{"formula": "SiN₃Cl", "sg": "#11", "xc": "r²SCAN", "ε(0)": 6.1}
{"formula": "TaNi₆Sn", "sg": "#123", "xc": "HSE", "lowest Γ-point phonon frequency excluding acoustic modes (imaginary reported as negative) [cm^-1]": 114.2}
{"formula": "Au₂CuAgIn₈", "sg": "#139", "xc": "PBEsol+D3", "density of states within about 0.4 eV of the Fermi energy [states/eV per atom]": 0.339}
{"formula": "Ca₂FeO₃", "sg": "#164", "xc": "HSE", "formation energy per atom [eV/atom]": -2.48}
{"formula": "TaCuSe2", "sg": "P63mc", "xc": "HSE", "formation energy per atom [eV/atom]": -0.68}
{"formula": "Mg₂Al₂S₃Te₂", "sg": "#164", "case": "at a pressure of 1.5 GPa", "xc": "HSE06+D3", "remark": "without LO-TO splitting", "highest optical phonon frequency at Γ [cm^-1]": 586}
{"formula": "V₃Al", "sg": "#123", "case": "biaxially strained by -1.6% in the (100) plane", "xc": "MACE-MPA-0 (machine-learned potential)", "V/N [Å³ per atom]": 13.6}
{"formula": "Nb2Si", "sg": "I4/mcm", "case": "on the lattice of Mo2Si", "xc": "r²SCAN", "ρph(300 K) in the ab plane [μΩ·cm]": 42.20, "300 K lattice-scattering resistivity along c [μΩ·cm]": 21.23, "λe-ph": 0.470, "electron mean free path λ (300 K) [nm]": 4.933}
{"formula": "Ti₃Pb", "sg": "#194", "xc": "r²SCAN", "lowest Γ-point phonon frequency excluding acoustic modes (imaginary reported as negative) [cm^-1]": 66.37}
{"formula": "TaVSi₄", "sg": "#8", "xc": "r²SCAN", "ρ_calc [g/cm3]": 6.335, "nearest-neighbor distance averaged over all atoms [Å]": 2.533, "lattice parameter along the a axis [Å]": 9.209, "unit-cell parameter b [Å]": 2.726, "lattice parameter c [Å]": 7.975, "β (conventional cell) [deg]": 115.7}
{"formula": "ScCl3", "sg": "R-3", "xc": "PET-OMAD-S+D3(BJ) (machine-learned potential)", "V/N [Å³ per atom]": 24.0, "measured": "volume 26.11 Å³/atom (293 K, diffraction)"}
{"formula": "La₃YPSbBi₂", "sg": "#6", "xc": "PET-MAD-S 1.6 (machine-learned potential)", "polycrystalline shear wave velocity [km s⁻¹]": 2.074, "θD from the mean sound velocity [K]": 214.6}
{"formula": "Ir₃In", "sg": "#221", "xc": "GGA-PBEsol", "V/N [Å³ per atom]": 15.3}
{"formula": "NiAu", "sg": "#129", "case": "at a pressure of 8 GPa", "xc": "EAM (force field)", "V/N [Å³ per atom]": 13.3}
{"formula": "Zr3TaN", "sg": "Pm-3m", "xc": "LDA", "remark": "without LO-TO splitting", "highest optical phonon frequency at Γ [cm^-1]": 553}
{"formula": "Ti₂ZnSn", "sg": "#123", "xc": "HSE", "second-order elastic constant C13 [GPa]": 73.03, "second-order elastic constant C33 [GPa]": 169.1, "second-order elastic constant C44 [GPa]": 67.91, "ν_VRH": 0.297, "longitudinal sound speed in the polycrystalline material [km s⁻¹]": 5.175, "polycrystalline shear wave velocity [km s⁻¹]": 2.780}
{"formula": "KRbH2F4", "sg": "I422", "xc": "HSE", "V/N [Å³ per atom]": 15.0}
{"formula": "Rb2LiIrBr6", "sg": "P-3m1", "xc": "GGA-PBEsol", "orientationally averaged electronic relative permittivity εr,∞": 3.607, "n∞ (orientational average)": 1.899}
{"formula": "Hf₂Mo", "sg": "#63", "case": "+2% strain along [010], no Poisson relaxation", "xc": "optB86b-vdW", "density of states within about 0.2 eV of the Fermi energy [states/eV per atom]": 1.167}
{"formula": "IrSbP", "sg": "#14", "case": "biaxially strained by -1.5% in the (001) plane", "xc": "GGA-PBEsol", "remark": "doubtful", "ε(0)": 26.6}
{"formula": "ZrRhPtAu", "sg": "#47", "xc": "GGA-PBEsol", "formation energy per atom [eV/atom]": -0.81}
{"formula": "CaLaRuCu", "sg": "#38", "xc": "MACE-MPA-0 (machine-learned potential)", "V/N [Å³ per atom]": 23.4}
{"formula": "Ba3SrC8", "sg": "C2", "case": "+3.6% shear strain between [100] and [010]", "xc": "PET-OMAD-S+D3(BJ) (machine-learned potential)", "lowest Γ-point phonon frequency excluding acoustic modes (imaginary reported as negative) [cm^-1]": 45.90}
{"formula": "InHgBi2Sb2", "sg": "Pm", "xc": "HSE", "formation energy per atom [eV/atom]": 0.06}